## K$_{2}$IrO$_{4}$ (space group C2/m), neutral O vacancy (next to 1 Ir), supercell of 28 atoms
r2SCAN meta-GGA results
remark: doubtful: differences from other cells or methods may come from unequal k-meshes, smearings or other settings
max. atomic spin moment m$_{s}$: 0.659 Bohr magnetons

## karrooite (MgTi$_{2}$O$_{5}$), Ta-for-Mg substitution, 1 out of 6
MS-B86bl results
max. atomic spin moment m$_{s}$: 0.433 Bohr magnetons

## CoOsF$_{6}$ (space group R$\bar{3}$), (11$\bar{2}$0) surface, 10.4 Å thick film
r2SCAN meta-GGA results
max. atomic spin moment m$_{s}$: 2.704 Bohr magnetons

## K$_{2}$NaCrH$_{6}$ (space group Fm$\bar{3}$m)
r2SCAN meta-GGA results
max. atomic spin moment m$_{s}$: 3.024 Bohr magnetons

## LiLa$_{2}$FeO$_{6}$ (space group R$\bar{3}$)
WC results
remark: not the ground state
max. atomic spin moment m$_{s}$: 2.296 Bohr magnetons

## Ca3Co2O6 (space group R-3c)
r2SCAN+rVV10 results
max. atomic spin moment m$_{s}$: 2.909 Bohr magnetons
measured: ordered moment = 5.1 μB (rhombohedral, single crystal, for Co, single-crystal magnetization)

## K2Mn3S4 (space group P2/c)
r2SCAN meta-GGA results
remark: not the ground state
max. atomic spin moment m$_{s}$: 4.391 Bohr magnetons

## Rb$_{2}$MnCu$_{2}$Te$_{4}$ (space group C2/m), (110) surface, 7.6 Å thick film
HSE06 hybrid DFT results
max. atomic spin moment m$_{s}$: 4.143 Bohr magnetons

## rutile MoO$_{2}$, (101) surface, 10.4 Å thick film
HSE06 hybrid DFT results
remark: doubtful: differences from other cells or methods may come from unequal k-meshes, smearings or other settings
max. atomic spin moment m$_{s}$: 1.378 Bohr magnetons

## CmCdO2 (space group P4/mmm)
HSE06 hybrid DFT results
max. atomic spin moment m$_{s}$: 6.536 Bohr magnetons

## Ba$_{2}$LaRhO$_{6}$ (space group Fm$\bar{3}$m), (110) surface, 6.0 Å thick film
r2SCAN+D3(BJ) results
max. atomic spin moment m$_{s}$: 0.888 Bohr magnetons

## Mg$_{14}$CrGa (space group P$\bar{6}$m2), neutral native Ga interstitial, supercell of 32 atoms
HSE06 hybrid DFT results
remark: doubtful: the result may have an error that comes from the set-up or the analysis
max. atomic spin moment m$_{s}$: 4.294 Bohr magnetons

## SrVP$_{2}$O$_{8}$ (space group C2/m)
r2SCAN meta-GGA results
max. atomic spin moment m$_{s}$: 0.861 Bohr magnetons

## NpCl$_{3}$ (space group P6$_{3}$/m), (0001) surface, 4.2 Å thick film
DFT (PBEsol) results
max. atomic spin moment m$_{s}$: 3.618 Bohr magnetons

## quadruple perovskite CaCu$_{3}$Mn$_{4}$O$_{12}$
N12 results
max. atomic spin moment m$_{s}$: 2.409 Bohr magnetons

## sigma-Ni2P2O7 (space group P21/c)
r2SCAN+rVV10 results
remark: not the ground state
max. atomic spin moment m$_{s}$: 1.728 Bohr magnetons

## LiMnO$_{2}$ (space group Fddd)
r2SCAN+rVV10 results
max. atomic spin moment m$_{s}$: 3.364 Bohr magnetons
measured: LiMnO2 (Pmmn): ordered moment = 3.69 μB (for Mn, 11 K, neutron powder diffraction)

## SrRuNiO$_{6}$ (space group P312), (11$\bar{2}$0) surface, 10.0 Å thick film
HSE06 hybrid DFT results
max. atomic spin moment m$_{s}$: 1.109 Bohr magnetons

## Cs$_{2}$LiCrI$_{6}$ (space group P$\bar{3}$m1)
DFT (PBEsol) results
max. atomic spin moment m$_{s}$: 3.029 Bohr magnetons

## MnSe (space group Pmm2)
optPBE-vdW results
max. atomic spin moment m$_{s}$: 4.001 Bohr magnetons

## Zn$_{2}$V$_{3}$O$_{8}$ (space group C2/m)
r2SCAN meta-GGA results
max. atomic spin moment m$_{s}$: 0.999 Bohr magnetons

## PuCl3 (space group P63/m)
MVS results
max. atomic spin moment m$_{s}$: 4.959 Bohr magnetons

## TlCrBF$_{6}$ (space group P1)
optB88-vdW results
max. atomic spin moment m$_{s}$: 3.600 Bohr magnetons

## ScNiNO (space group Pmmm), neutral Sc vacancy, supercell of 32 atoms
HSE06 hybrid DFT results
remark: doubtful
max. atomic spin moment m$_{s}$: 1.657 Bohr magnetons